{"formula": "1:2 ordered perovskite Ta2MgBa3O9", "case": "structure from r2SCAN relaxation", "xc": "G₀W₀@r2SCAN", "calculated band gap Eg [eV]": 5.45}
{"formula": "orthorhombic OsB2", "sg": "#59", "measured": "volume 9.14 Å³/atom (diffraction)", "xc": "MS2", "cell volume per atom [A^3/atom]": 9.0}
{"formula": "NbI5", "sg": "#2", "case": "cell and ions relaxed in r2SCAN+rVV10", "xc": "LAK", "calculated Eg^dir [eV]": 1.04}
{"formula": "ZnBr2", "sg": "#142", "measured": "volume 29.42 Å³/atom (diffraction)", "xc": "PET-MAD (a learned potential that was trained on r2SCAN), at its own relaxed structure and not DFT's", "cell volume per atom [A^3/atom]": 31.6}